Calculated properties

trigonal BaScCu<sub>2</sub>Ge<sub>2</sub> (space group P-3m1) was studied in LDA, where its formation energy from the elements equals -0.60 eV/atom.

Within PET-OMat-S (machine-learned potential), trigonal V<sub>2</sub>SiMoC<sub>4</sub> (space group P3m1) is found to have a G<sub>H</sub> of 53.66 GPa, an isotropic Young's modulus in the Voigt–Reuss–Hill (VRH) scheme of 147.9 GPa, an elastic stiffness c11 of 290.0 GPa, an elastic stiffness c12 of 137.9 GPa, an elastic stiffness c13 of 152.0 GPa and an elastic stiffness c33 of 367.1 GPa.

Within r2SCAN, monoclinic Na<sub>5</sub>BiF<sub>8</sub> (space group C2/m) (remark: doubtful) is found to have a directional harmonic mean hole mass ⟨1/m<sub>h</sub>*⟩⁻¹ of 5.463 m0.

In experiments on TiNiGa (P-62m), the volume is 14.08 Å³/atom (diffraction). Within SG4, hexagonal TiNiGa (space group P-62m) is found to have a mean atomic volume of 13.5 Å³ per atom.

Within SCAN, tetragonal CaCoGeSi<sub>2</sub> (space group I4mm) (remark: doubtful: it includes the strain energy of another functional's geometry) is found to have a formation energy from the elements of -0.42 eV/atom.

hexagonal TaSi (space group P-6m2) was studied in LDA, where its basal-plane ρλ equals 10.03 10⁻¹⁶ Ω m² and its ρ<sub>0λ</sub> along c equals 14.76 10⁻¹⁶ Ω m².

Ca2PdO4 (space group Cmmm) was studied in r2SCAN, where its density ρ equals 4.166 g/cm³, its average nearest-neighbour interatomic distance equals 2.131 angstrom, its a equals 6.787 angstrom, its lattice constant b equals 9.198 angstrom, its c lattice constant equals 3.200 angstrom and its average distance from the Ca site to its 6 nearest neighbors equals 2.343 angstrom.

trigonal SrSn<sub>2</sub>Te<sub>3</sub> (space group P-3m1) was studied in MACE-MPA-0 (machine-learned potential), where its elastic stiffness c44 equals 29.63 GPa, its VRH Poisson's ratio equals 0.269, its longitudinal acoustic velocity (polycrystalline average) equals 3.320 km/s, its polycrystalline transverse sound velocity equals 1.867 km/s and its θ<sub>D</sub> from the mean sound velocity equals 189.3 K.

rhombohedral Ca<sub>2</sub>Au<sub>3</sub>Si (space group R-3m) was studied in PBEsol, where its elastic stiffness c33 equals 146.6 GPa, its elastic stiffness c44 equals 33.09 GPa, its VRH Poisson's ratio equals 0.323, its longitudinal acoustic velocity (polycrystalline average) equals 3.818 km/s, its polycrystalline transverse sound velocity equals 1.952 km/s and its θ<sub>D</sub> from the mean sound velocity equals 241.6 K.

Within HSE06, CuAu-I-type IrMn (under uniaxial strain of +1.5% in the [001] direction) is found to have a net spin moment of 0.00 μB per atom.

Within PBEsol, tetragonal CrWSb<sub>4</sub> (space group I422) is found to have a D(E) averaged from about 0.4 eV below to about 0.4 eV above E<sub>F</sub> of 0.711 states/eV per atom, an electron spin polarization in an energy window around E<sub>F</sub> of 6.43 %, an ω<sub>max</sub>(Γ) of the simulation cell of 194.6 cm⁻¹, a highest spin magnetic moment among all atomic sites of 2.326 Bohr magnetons and a mixing enthalpy with respect to I4/mcm CrSb<sub>2</sub> and I4/mcm WSb<sub>2</sub> of -3.337 meV atom⁻¹.

Within PET-OMAD-S+D3(BJ) (machine-learned potential), Pb2CdI6 (space group P-31m) (-2.25% biaxial strain in the (0001) plane) is found to have a mean atomic volume of 35.4 Å³ per atom.

BaAl2Sn3 (space group P6/mmm) was studied in SevenNet-0 (machine-learned potential), where its formation energy from the elements equals -0.25 eV/atom.

tetragonal Y<sub>2</sub>RuZn (space group P4/mmm) was studied in MACE-MPA-0 (machine-learned potential) (remark: without LO-TO splitting), where its top zone-centre optical mode equals 162 cm⁻¹.

monoclinic ZnN<sub>6</sub> (space group P2<sub>1</sub>/c) (biaxially strained by +1% in the (100) plane) was studied in rVV10 (remark: without LO-TO splitting), where its top zone-centre optical mode equals 2177 cm⁻¹.

Measurements on MgGa2O4 (spinel, Fd-3m) find a density of 5.298 g/cm³ (X-ray density). Within r2SCAN, rhombohedral MgGa<sub>2</sub>O<sub>4</sub> (space group R3m) is found to have an a of 5.880 angstrom, a c lattice constant of 14.37 angstrom, a density ρ of 5.276 g/cm³ and an average nearest-neighbour interatomic distance of 1.931 angstrom.